Simulation summary

Compound	Symmetry	System	Method	Remark	Result	experiment
Cu₂PdSr	R-3m	in the SrAgCu₂ lattice	mBEEF	doubtful	density of states within about 0.2 eV of the Fermi energy 0.372 states/eV per atom	-
La₆As₃P	Cm	-	DFT (PBEsol)	-	ΔH_f -1.16 eV atom⁻¹	-
Zn₅MgS₅Se	P3m1	-	DFT (r2SCAN)	-	density ρ 3.969 g cm⁻³; average nearest-neighbor distance 2.350 angstrom; unit-cell edge length a 3.873 angstrom; cell length c 19.02 angstrom; mean distance d_avg of the 4 nearest atoms from the Mg site 2.414 angstrom	-
Cu₆TeSe₆	R-3m	-	DFT (r2SCAN)	-	frequency of the lowest Γ-point optical mode (negative values denote imaginary frequencies) 40.03 cm^-1	-
Ni₇Co	Cmmm	-	MACE-MPA-0 (machine-learned potential)	-	volume 10.9 Å3/atom	-
Sb₃AlSe₂S₂Te₂	Cm	-	rVV10	doubtful	conduction-band effective mass 0.21 m_e	-
Sr2TiRuO6	I4/m	at 20 GPa	DFT (PBEsol)	-	frequency of the lowest Γ-point optical mode (negative values denote imaginary frequencies) 61.82 cm^-1	-
AlCoMn₂	F-43m	+1.5% shear, axes [110] and [001]	DFT (r2SCAN)	doubtful: the run may have ended in a false, metastable or unconverged electronic or spin state	magnetization M 2.00 Bohr magnetons per atom	AlCoMn2 (F-43m): net moment 0.482 μB/atom (on a polycrystal)
AlGaNiZn	P4mm	-	DFT-LDA	-	density of states within about 0.2 eV of the Fermi energy 0.300 states/eV per atom; Fermi velocity averaged over the Fermi surface 7.535 10⁵ m/s	-
GaBaSb	P3m1	-	MS2	-	ΔH_f -0.72 eV atom⁻¹	-
Pb₂Mg₄BaSi	P4/mmm	-	hybrid DFT (HSE06)	without LO-TO splitting	ω_max(Γ) 267 cm^-1	-
AlPdRh₂	I4/mmm	-	hybrid DFT (HSE06)	doubtful: it includes the strain energy of another functional's geometry	ΔH_f -0.54 eV atom⁻¹	-
Zn₂LiNa₃Ge₂Se₈	P1	-	DFT (PBEsol)	-	direction-averaged hole mass m_h (harmonic mean) 0.634 m_e; G_VRH 8.93 GPa; VRH Young's modulus 24.33 GPa; Γ-point frequency of the computational cell's topmost phonon branch 326.4 cm^-1; Poisson's ratio (Hill) 0.362; v_L (polycrystal) 3.242 km s⁻¹	-
Sr2Ag	Pnnm	-	hybrid DFT (HSE06)	without LO-TO splitting	ω_max(Γ) 119 cm^-1	-
elpasolite Cs2KScCl6	Fm-3m	-	DFT-LDA	-	mean electronic dielectric constant ε_∞ 2.831; long-wavelength refractive index n_∞ averaged over polarisation directions 1.683; double refraction (n_e − n_o) 0.000	-
MoNbVP₃	R3	(0001) biaxial strain, ε = +1.6%	SevenNet-0 (machine-learned potential)	-	E_strained − E_unstrained 3.901 meV/atom; ⟨σ_∥⟩ (tension positive) 2.572 GPa	-
Ga₅In₂As₆Sb	R3m	-	DFT (PBEsol)	without LO-TO splitting	ω_max(Γ) 259 cm^-1	-
AgCuCa₁₀	I4/mmm	-	DFT (r2SCAN)	-	calculated VBM–CBM gap 0.00 eV	-
Cd2MgZn3S2Se4	P1	-	DFT (r2SCAN)	-	conduction-band effective mass 0.15 m_e	-
Fe₈Pd	I4/mmm	-	vdW-DF2	-	volume 13.1 Å3/atom	-
MgHg4STe4	Imm2	-	DFT (PBEsol)	-	frequency of the lowest Γ-point optical mode (negative values denote imaginary frequencies) 14.45 cm^-1; average κ_L at 300 K 0.864 W/m-K; directionally averaged lattice thermal conductivity at 300 K without isotope scattering 0.868 W/m-K	-
HP1-SiS₂	-	at 4 gigapascals	DFT-LDA	without LO-TO splitting	ω_max(Γ) 602 cm^-1	SiS2 (bulk chain structure of edge-sharing tetrahedra, Ibam) at ambient pressure: highest zone-centre phonon 630 cm⁻¹ (Raman)
AlZnCuPd	P4mm	-	MS-PBEl	-	volume 13.4 Å3/atom	-
Zn₄HgS₅	I-4	-	r²SCAN+SOC	-	ΔH_f -0.84 eV atom⁻¹	-